Calculated properties

r2SCAN gives LiNbO3-type ZnSnO3 [R3c] (+2.25% uniaxial strain along [0001]) a lowest q = 0 optical phonon frequency ν_opt (minus sign if imaginary) of 103.8 cm⁻¹, a ⟨ε∞⟩ of 4.351 and a polarization-averaged long-wavelength refractive index of 2.086.

r2SCAN gives Ba2V2O7 [No. 12] a cell volume per atom of 18.3 Å³/atom.

optPBE-vdW gives RuIn3 [P42/mnm] (+2% biaxial strain in the (110) plane) a total energy per atom referenced to zero strain of 8.249 meV atom⁻¹ and a mean in-plane normal stress in the tension-positive convention of 2.801 GPa.

TPSS predicts that SrMgIn2 [Fm-3m] has a formation energy per atom of -0.29 eV per atom.

r2SCAN gives Ba4ZnCuO6 [C2/m] a computed energy gap of 0.99 eV.

MACE-MPA-0 (machine-learned potential) gives CdHg2BeTe4 [I-4] a cell volume per atom of 32.9 Å³/atom.

PBEsol+DMFT gives SrRu2GeAs [No. 107] a maximum long-time d-shell magnetic moment in the paramagnetic phase of 0.079 μ_B, a largest instantaneous d-electron local moment of 1.438 μ_B and a quasi-particle mass in units of the bare band mass of 1.121.

PET-OMAD-S (machine-learned potential) predicts that ordered Cd0.2Hg0.8Se [No. 82] has a G_Hill of 13.97 GPa, a Hill-averaged Young's modulus of 38.33 GPa, an elastic stiffness coefficient c11 of 64.84 GPa, an elastic stiffness coefficient c12 of 39.97 GPa, an elastic stiffness coefficient c13 of 45.10 GPa and an elastic stiffness coefficient c33 of 59.51 GPa.

HSE06 gives MnGaP2O8 [No. 5] a lowest q = 0 optical phonon frequency ν_opt (minus sign if imaginary) of 75.74 cm⁻¹.

r²SCAN+D3(BJ) predicts that Ba2LaNbO6 [No. 12] (+1% uniaxial strain along [010]) (remark: without LO-TO splitting) has a highest optical phonon frequency at Γ of 768 cm⁻¹.

LDA gives SrMg5As4 [No. 164] a computed direct gap Eg,dir of 1.178 eV.

r2SCAN gives Rb2ScCl5 [No. 123] a cell volume per atom of 32.8 Å³/atom.

HSE06 predicts that InAlB2Sb2P2 [No. 25] has a cell volume per atom of 19.7 Å³/atom.

r²SCAN+D3(BJ) gives LaInO3 [No. 194] a total (electronic + ionic) dielectric constant of 18.6. In experiments on LaInO3 (orthorhombic perovskite, Pnma), the static permittivity is 23.7 (single crystal).

r2SCAN predicts that LuSbO2 [C2/m] has a volumetric mass density of 8.153 g/cm3, a ⟨dNN⟩ of 2.245 Å and a mean bond length at the Sb site for 2-fold coordination of 2.284 Å.

HSE12s predicts that ZrMoC2 [No. 160] has a cell volume per atom of 11.4 Å³/atom.

r2SCAN gives ZnGaAlS2O2 [No. 5] (-1% biaxial strain in the (001) plane) a total energy per atom referenced to zero strain of 1.836 meV atom⁻¹ and a mean in-plane normal stress in the tension-positive convention of -1.819 GPa.

PBEsol predicts that Mg6La4CuAg [No. 42] (remark: without LO-TO splitting) has a highest optical phonon frequency at Γ of 262 cm⁻¹.

HSE06 predicts that In2Ga4NP4As [No. 1] (+1% biaxial strain in the (100) plane, other dimensions held) has a lowest q = 0 optical phonon frequency ν_opt (minus sign if imaginary) of 71.55 cm⁻¹.

rVV10 gives Sn2MgO2Cl2 [No. 12] an effective mass of electrons of 0.42 m₀.

PBEsol predicts that Cs2Mg2PBi [No. 99] has an elastic Debye temperature θD of 179.3 K.

PET-OMat-S (machine-learned potential) gives NbTa2W3 [No. 164] an elastic stiffness coefficient c44 of 71.64 GPa, a Poisson's ratio (Voigt–Reuss–Hill average) of 0.368, a longitudinal wave velocity of the polycrystalline aggregate of 4.466 km/s, a transverse acoustic velocity vT in polycrystalline form of 2.038 km/s and an elastic Debye temperature θD of 265.7 K.

r2SCAN predicts that CaYAu2Ga4 [No. 38] has a cell volume per atom of 19.2 Å³/atom.

HSE06 gives Ba2InSn3 [No. 8] (remark: doubtful: it relaxed to a cell whose proportions differ from the given one's by over 8%) a formation energy per atom of -0.57 eV per atom.